[r2SCAN] CuGaOSe (space group P3m1, trigonal), at 2.5 GPa: lattice constant a = 3.602 Å, lattice constant c = 5.874 Å, density = 5.744 g/cm³, mean distance to the nearest neighbour = 2.021 Å, shortest distance from Se to its first shell of neighbours = 2.351 Å, longest distance from Se to its first shell of neighbours = 2.412 Å
[SOGGA] CoNiPt2 (space group P-6m2, hexagonal): net moment = 0.82 μB per atom
[r2SCAN] Fe2Pt2PdMn2Ni (space group C2/m, monoclinic): longitudinal speed of sound in a polycrystal = 4.845 km/s, transverse speed of sound in a polycrystal = 2.474 km/s, elastic Debye temperature = 343.0 K
[LDA] rock salt indium monoarsenide: volume = 22.1 Å³ per atom [experiment: InAs (F-43m): volume 27.79 Å³/atom (diffraction)]
[rev-vdW-DF2] LuSe5 (space group Cmcm): volume = 26.6 Å³ per atom
[HSE06] Ir3Co (space group Imm2, orthorhombic), spins parallel: density of states within about 0.4 eV of the Fermi level = 0.464 states/eV per atom, spin polarisation near the Fermi level = -6.81 %, largest spin moment on one atom = 2.413 μB
[SCAN+rVV10] Zn2AlBiO6 (space group R3, rhombohedral): calculated smallest direct gap = 1.073 eV
[RS-DDH] C26H10F4S4 (space group P2_1/c, monoclinic): calculated band gap = 3.36 eV
[PBEsol+SOC] MoNbC2 (space group P-6m2, hexagonal), at 5 GPa: density of states within about 0.2 eV of the Fermi level = 0.420 states/eV per atom, mean Fermi velocity = 4.239 10⁵ m/s
[PBEsol] RbCr5S8 (space group C2/m, monoclinic), +1.5% biaxial strain in the (001) plane, other dimensions held: largest spin moment on one atom = 2.668 μB, energy relative to the unstrained cell = 4.076 meV/atom, mean in-plane stress, positive in tension = 2.376 GPa
[CHGNet 0.3.0 (machine-learned potential)] Ba2CaMnO6 (space group Fm-3m): volume = 15.1 Å³ per atom
[HSE06] Nb3TiC2Sn2 (space group P3m1, trigonal): volume = 15.5 Å³ per atom